Calculated properties

MgCu$_3$B [Pm$\bar{3}$m], at the lattice parameters of MgNi$_3$B; LAK; theoretical VBM–CBM gap 0.0 eV
CsAlSbH [R3m], at the lattice parameters of RbAlSbH; B1WC; theoretical VBM–CBM gap 2.6 eV
WAg$_2$Cu [P4/mmm]; PBEsol; cell volume per atom 15 A^3/atom
beta-InSe; PET-OMat-S+D3(BJ) (machine-learned potential) (remark: without LO-TO splitting); highest phonon wavenumber at q = 0 (without LO–TO splitting) 221 1/cm [experimental value: highest zone-centre phonon 226.7 cm⁻¹ (single crystal, Raman)]
ScTiCo$_2$ [I4/mmm]; r2SCAN (remark: doubtful); a-axis length 4.332 angstrom; lattice parameter c 6.119 angstrom; theoretical density 6.095 g cm⁻³; nearest-neighbor distance averaged over all atoms 2.651 angstrom; average nearest-neighbor distance around Ti (CN = 8) 2.652 angstrom
Pd$_4$Ni [I4/mmm], under uniaxial strain of -1% in the [110] direction; r2SCAN-L; theoretical VBM–CBM gap 0.0 eV
Hf$_2$MnFeRu$_4$ [I4/mmm]; r2SCAN+rVV10; net magnetization 0.9 μB/atom
As2Se3 [R-3m]; N12-SX; theoretical E$_g$ (direct) 0.912 eV [experimental value: As2Se3 (phase not stated): smallest direct gap 2.2 eV (single crystal, optical absorption and photoconduction)]
ordered Hg$_{0.8}$Mg$_{0.2}$Se$_{0.8}$Te$_{0.2}$ [Imm2]; PET-OMat-S (machine-learned potential); formation energy from the elements -0.4 eV per atom
MgRhGa [P-62m]; HSE06; density of states N(E) averaged over approximately E$_F$ ± 0.2 eV 0.301 states/eV per atom
TiPtGe [P-6m2]; MS-B86bl; theoretical VBM–CBM gap 0.0 eV
MgSO4 [Pmn21]; PBEsol; transverse sound velocity v$_t$ of the polycrystalline aggregate 3.859 km s⁻¹; Debye temperature from elastic constants 579.0 K